First-principles data

crystal	space group	system	measured	functional	remark	result
calcium metagermanate wollastonite	-	biaxially strained by +0.8% in the (001) plane	unstrained CaGeO3 (P-1): volume 14.31 Å³/atom (diffraction)	rigid-ion Morse (force field)	-	volume 14.6 Å³ per atom
Pb2HfCaO6	F-43m	-	-	r2SCAN	-	volume 14.3 Å³ per atom
Ni5Pr	P6/mmm	biaxially strained by +2.4% in the (0001) plane	-	PBEsol+SOC	doubtful	net moment 0.04 μB per atom
wolframite-type iron(II) tungstate	-	-	-	r2SCAN+SOC	-	calculated band gap 0.00 eV
1T-PtS2	P-3m1	-	band gap 0.95 eV (layer-type structure)	HSE06+D3(BJ)	-	calculated band gap 1.15 eV
NbO	P4/nmm	on the lattice of VO	-	PBEsol+DMFT	-	largest lasting moment of a d shell in the paramagnet 0.078 μB; largest instantaneous moment of a d shell 1.518 μB; mass enhancement of the quasiparticles 1.086
SnMg2O3	P2/m	-	-	HSE06	-	onset of strong absorption (10 per μm) 1.024 eV; reflectance at 589 nm 18.06 %; refractive index at 589 nm 2.443; extinction coefficient at 589 nm 0.267; refractive index at 193 nm 1.936; extinction coefficient at 193 nm 0.994
FeW2B2	P4/mbm	uniaxial strain ε = +0.5% along [001]	-	LDA	-	density of states within about 0.2 eV of the Fermi level 0.578 states/eV per atom; spin polarisation near the Fermi level -48.71 %; largest spin moment on one atom 1.267 μB; energy relative to the unstrained cell 0.374 meV/atom; uniaxial stress, positive in tension 1.454 GPa
VTiO4	I-4m2	biaxially strained by +1.5% in the (001) plane	-	r2SCAN	-	density of states within about 0.2 eV of the Fermi level 0.530 states/eV per atom; spin polarisation near the Fermi level 99.96 %; largest spin moment on one atom 1.046 μB; energy relative to the unstrained cell 4.738 meV/atom; mean in-plane stress, positive in tension 4.846 GPa
Al	Fm-3m	+3.38% shear strain between [001] and [110]	-	LDA	-	density of states within about 0.2 eV of the Fermi level 0.371 states/eV per atom; mean Fermi velocity 14.95 10⁵ m/s; energy relative to the unstrained cell 2.860 meV/atom; shear stress 1.897 GPa
Mo2CrNbC2N2	P-3m1	-	-	r2SCAN	-	density 8.080 g/cm³; mean distance to the nearest neighbour 2.139 Å; lattice constant a 2.870 Å; lattice constant c 22.41 Å; mean distance from the Nb site to its 6 nearest neighbours 2.231 Å
Pt2NiFe	P-1	-	-	EAM (force field)	without LO-TO splitting	top optical phonon 261 cm⁻¹
TaYGe	P4/nmm	-	-	BEEF-vdW	-	volume 21.2 Å³ per atom
Ti2CrTe4	C2/m	↑↑↓	-	PBEsol	-	net moment 0.15 μB per atom
ordered Ba2AlGeAs0.5P0.5	Pm	-	-	PBEsol	-	volume 32.2 Å³ per atom
Hf3Y4Si3O18	Cm	-	-	HSE06	-	mean electron mass 1.24 electron masses
VFeCoAg	Pmmm	-	-	PBEsol+SOC	doubtful	net moment 0.23 μB per atom
ordered Ta0.75Nb0.25Ru	I4/mmm	uniaxial strain ε = -1.6% along [110]	-	vdW-DF3-opt2	-	density of states within about 0.2 eV of the Fermi level 0.821 states/eV per atom
WGa8	I4/mmm	-	-	PBEsol	-	volume 16.3 Å³ per atom
A15 Fe	Pm-3n	-	Fe (γ (fcc)): ordered moment 0.7 μB (for Fe, precipitates in fcc copper, 1.5-4.6 K, neutron diffraction)	WC	-	density of states within about 0.2 eV of the Fermi level 1.088 states/eV per atom; spin polarisation near the Fermi level -25.57 %; largest spin moment on one atom 2.441 μB
MgHg3TeSe3	Cm	-	-	PBEsol	-	density 6.915 g/cm³; mean distance to the nearest neighbour 2.650 Å; lattice constant a 16.18 Å; lattice constant b 4.392 Å; lattice constant c 7.573 Å; β of the conventional cell 117.9 °
C5H3Cl2HgI2P	C2/c	-	-	r2SCAN+D3(BJ)	-	energy of formation -0.15 eV per atom
GaBSi4As2	I-4	in the unit cell of GaBSi4P2	-	HSE06	-	calculated band gap 0.50 eV
TlMoO4	Cmmm	-	-	BEEF-vdW	-	net moment 0.15 μB per atom